Simulation summary

crystal, space group, system, functional, result, measured
Fe2NbSr3O9, No. 164, -, PBEsol, lattice constant a 5.467 Å; c-axis lattice parameter 6.715 Å; calculated density 5.842 g/cm³; ⟨dNN⟩ 2.081 Å, -
IrTi, No. 221, at 8 GPa, AM05, average volume per atom 14.1 Å³ per atom, IrTi (P4/mmm) at ambient pressure: volume = 15.21 Å³/atom (diffraction)
Bi2Ge3O9, No. 176, -, PET-OMat-S+D3(BJ) (machine-learned potential), average volume per atom 15.1 Å³ per atom, volume = 14.86 Å³/atom (diffraction)
Ga3Se2S, No. 156, -, r2SCAN+D3(BJ), compression modulus 36 GPa, -